First-principles data

crystal  symmetry  case  method  remark  result  lab value
PrPd₂O₄  I4₁/a, #88  -  PBE  -  mass per unit volume 7.58 g/cc; ΔE vs. competing phases -53 meV/atom  -
V2O5  C2/m  -  r²SCAN+rVV10  -  theoretical band gap E_g 2.27 eV  V2O5 (orthorhombic Pmmn): optical gap = 2.08 eV (powder, 300 K, UV-vis diffuse reflectance)
Li₂Be₂GeO₅  Pna2₁, #33  -  r²SCANh  -  formation energy from the elements -2.45 eV/atom  -
Cs₂SbF₅  I4mm, #107  -  r2SCAN  -  magnetization M 0.00 μB/atom  -
GdRhSnH₂  P6₃/mmc, #194  -  r2SCAN  -  formation energy from the elements -0.64 eV/atom  -
LaRhP  P6₃/mmc, #194  -  r2SCAN  -  magnetization M 0.00 μB/atom  -
LuAuSe₂  C2/m, #12  -  r²SCAN+rVV10  -  mass per unit volume 7.86 g/cc; cohesive energy 4.66 eV/atom  -
Fe₄B₆O₁₃  I4̄2m, #121  -  harmonic phonons (r²SCAN+U, with PBEsol+U's Born charges)  -  lowest ω_opt(Γ) (r2SCAN+U, < 0 if imaginary) 118 cm^-1; highest zone-centre mode frequency from r²SCAN+U, neglecting LO–TO splitting 1085 cm^-1; r2SCAN+U frequency of the lowest cell-doubling zone-boundary phonon (imaginary modes listed as negative) 91 cm^-1; imaginary soft-mode frequency from r2SCAN with a Hubbard U correction (most negative value, 0 if none) 0 cm^-1; maximum phonon frequency ω_max calculated with r²SCAN+U 1167 cm^-1; average phonon frequency (r2SCAN+U) 581 cm^-1  -
NaGaSn₂  C222₁, #20  -  r2SCAN  -  atomic volume 26.9 Å³/atom  -
PrOI (praseodymium oxide iodide)  P4/nmm, #129  -  PBE  4f moments left out  magnetization M 0.00 μB/atom  -
CdFe₂S₄  I4̄, #82  -  r2SCAN  -  mass per unit volume 3.70 g/cc; ΔE vs. competing phases 31 meV/atom; cohesive energy 3.76 eV/atom  -
YZrAu₂  Fm3̄m, #225  -  PBE  -  atomic volume 21.7 Å³/atom  -
Gd₂PdN₂  I4/mmm, #139  -  PBE  -  atomic volume 15.8 Å³/atom  -
NiTiN2  R-3m  -  r²SCAN+rVV10  -  formation energy from the elements -0.95 eV/atom  -
Mn₆CoGe₆  P6/mmm, #191  -  r2SCAN  -  atomic volume 14.0 Å³/atom  -
KGdPt6B2  P6/mmm  -  r2SCAN  -  highest magnetic moment on any atom 7.04 Bohr magnetons; net magnetization 0.42 T; modulus of the electron spin polarization P(E_F) 10 %; energy of the lowest non-ferromagnetic order relative to the ferromagnetic state 0.0 meV per magnetic atom  -
Ho₂Au₅  C2/m, #12  -  PBE  -  G-modulus 27.8 GPa; E 77 GPa  -
LaYNiMnO₆  P1̄, #2  transition: Curie  r²SCAN fit to orders  -  Weiss temperature θ from a fit to spin-configuration energies 211 K; width of the magnon spectrum from mapping the energies of magnetic orders onto a spin model 109 meV; spin wave stiffness coefficient from exchange constants fitted to spin configurations 88 meV Å²  -
KIr₂In₉  P6/mmm, #191  -  r2SCAN  -  atomic volume 24.8 Å³/atom  -
Mn₃Ac₂O₉  P3̄m1, #164  -  r2SCAN  -  highest magnetic moment on any atom 2.40 Bohr magnetons; net magnetization 0.00 T; energy of the lowest non-ferromagnetic order relative to the ferromagnetic state -96.7 meV per magnetic atom  -
K₂CuTaSe₄  Fddd, #70  -  r²SCAN+rVV10  -  mass per unit volume 4.66 g/cc; ΔE vs. competing phases -9 meV/atom; cohesive energy 4.23 eV/atom  -
KBiS₂ (potassium bismuth disulfide)  R3̄m, #166  -  r²SCAN+rVV10  -  mass per unit volume 4.84 g/cc; ΔE vs. competing phases -74 meV/atom; cohesive energy 3.36 eV/atom  -
Li5AgO4  I-4  -  r²SCANh  -  theoretical smallest direct band-gap energy E_g,dir 3.02 eV; mass per unit volume 3.61 g/cc  -
TcCo₃P₂  Pmc2₁, #26  -  r²SCAN+rVV10  -  mass per unit volume 8.40 g/cc; cohesive energy 5.27 eV/atom; DOS at the Fermi level 0.602 per eV per atom  -